With MACE-MPA-0 (machine-learned potential), we obtain for rhombohedral Hf$_{4}$ZrN$_{5}$ (#166) a volume of 11.8 Å³ per atom.
Calculations on Ni2CuSn (Fm-3m) with DFT-PBEsol yield a lattice constant a of 5.897 Å, a density of 9.707 g/cm³ and a mean distance to the nearest neighbour of 2.553 Å. Experimentally, it has a = 5.932 Å (diffraction).
Calculations on hexagonal Ba$_{2}$AgAuP$_{2}$ (#187) with DFT-PBEsol yield a calculated band gap of 0.00 eV.
Calculations on orthorhombic In$_{2}$AlAs$_{2}$Sb (#44) (+2.4% axial strain in the [001] direction) with r2SCAN+rVV10 yield a calculated band gap of 0.31 eV.
Calculations on trigonal HfW$_{5}$N$_{6}$ (#162) with DFT-PBE yield a volume of 10.5 Å³ per atom.
With DFT-PBEsol, we obtain for orthorhombic Pd$_{2}$GeSi (#31) (-1% (010) biaxial strain) a longest distance from Si to its first shell of neighbours of 2.862 Å and a strain normal to the (010) plane of 1.166 %.
Calculations on monoclinic SnGe$_{6}$Si$_{3}$ (#8) with MACE-MPA-0 (machine-learned potential) yield a volume of 23.3 Å³ per atom.
With rev-vdW-DF2, we obtain for orthorhombic SbBN$_{2}$ (#38) a volume of 12.7 Å³ per atom.
With DFT (LDA), we obtain for AgScF4 (P4/mmm) (at 16 GPa) a volume of 13.6 Å³ per atom.
With DFT-PBEsol, we obtain for cubic WFe$_{2}$Al (#225) (remark: not the ground state) an energy of formation of -0.25 eV per atom.
With PBE+U, we obtain for BaNi2Mn2O8 (R-3) an energy of formation of -1.72 eV per atom.
With vdW-DF-C09, we obtain for CdCl2-type CoCl$_{2}$ (#166) (-0.8% axial strain in the [11$\bar{2}$0] direction) a volume of 18.4 Å³ per atom. In experiments on unstrained CoCl2 (R-3m), the volume is 21.09 Å³/atom (diffraction).
With DFT-PBEsol, we obtain for FeTi2S2Se2 (C2/m) a lattice constant a of 12.40 Å, a lattice constant b of 3.363 Å, a lattice constant c of 5.813 Å, a density of 5.687 g/cm³, a mean distance to the nearest neighbour of 2.346 Å and a β of the conventional cell of 115.9 °.
With DFT-PBEsol, we obtain for cubic LaB$_{6}$ (#221) (remark: without LO-TO splitting) a top optical phonon of 1292 cm⁻¹. Experimentally, it has a highest zone-centre phonon of 1258 cm⁻¹ (A1g, highest Raman-active mode, Raman scattering).
With PBE0, we obtain for orthorhombic CsPbBr$_{3}$ (-2.4% (001) biaxial strain) a calculated band gap of 4.51 eV.
With DFT-PBE, we obtain for monoclinic ScAl$_{3}$O$_{6}$ (#8) (in the GaAl$_{3}$O$_{6}$ lattice) a mean electron mass of 0.45 electron masses.